Ce$_{15}$B$_8$N$_{25}$ (space group R$\bar{3}$c, no. 167)
functional: r2SCAN+D3
average volume per atom: 12.6 A^3/atom
measured: volume = 13.38 Å³/atom (diffraction)

L12 FePd3 (space group Pm-3m)
functional: HSE
average volume per atom: 14.5 A^3/atom

CrB-type niobium monoboride (space group Cmcm, no. 63)
functional: RPBE
average volume per atom: 11.6 A^3/atom
measured: volume = 11.39 Å³/atom (diffraction)

tetragonal tungsten silicide (space group I4/mmm, no. 139)
functional: PET-OMATPES (a learned potential that was trained on r2SCAN), at its own relaxed structure and not DFT's
average volume per atom: 13.4 A^3/atom
measured: volume = 13.48 Å³/atom (diffraction)

Mn$_2$BaP$_2$ (space group I4/mmm, no. 139)
functional: r²SCAN
average volume per atom: 21.3 A^3/atom
measured: volume = 21.29 Å³/atom (diffraction)

Ba$_2$RbP$_5$O$_{15}$ (space group Pc, no. 7)
functional: r2SCAN+D3
average volume per atom: 14.9 A^3/atom
measured: volume = 14.94 Å³/atom (173 K, diffraction)

rock-salt titanium(III) nitride (space group Fm$\bar{3}$m, no. 225)
functional: revTPSS
average volume per atom: 9.5 A^3/atom
measured: volume = 9.51 Å³/atom (diffraction)

SeO2 (space group P42/mbc)
functional: r2SCAN+rVV10
average volume per atom: 14.5 A^3/atom
measured: volume = 14.75 Å³/atom (286 K, diffraction)

chromous sulfide (space group C2/c, no. 15)
functional: MS2
average volume per atom: 16.6 A^3/atom
measured: CrS (P63/mmc): volume = 14.81 Å³/atom (diffraction)

RbPb2Br5 (space group I4/mcm)
functional: HSEsol
average volume per atom: 32.0 A^3/atom
measured: volume = 32.05 Å³/atom (diffraction)

MnPd (space group Pm-3m)
functional: r2SCAN+D4
average volume per atom: 14.6 A^3/atom
measured: volume = 15.63 Å³/atom (diffraction)

covellite copper(II) sulphide (space group P6$_3$/mmc, no. 194)
functional: OFR2
average volume per atom: 16.6 A^3/atom
measured: volume = 16.97 Å³/atom (diffraction)

YAB (yttrium aluminium borate) (space group R32, no. 155)
functional: revTPSS
average volume per atom: 9.1 A^3/atom
measured: volume = 9.02 Å³/atom (diffraction)

MgEu$_9$B$_{20}$O$_{41}$S$_2$ (space group P6$_3$/m, no. 176)
functional: r2SCAN+D3
average volume per atom: 10.1 A^3/atom

RhTi (space group P4/mmm, no. 123)
functional: r2SCAN0
average volume per atom: 14.5 A^3/atom
measured: volume = 14.60 Å³/atom (diffraction)

FeSb$_2$O$_4$ (space group P4$_2$/mbc, no. 135)
functional: r2SCAN+rVV10
average volume per atom: 15.4 A^3/atom
measured: volume = 15.58 Å³/atom (diffraction)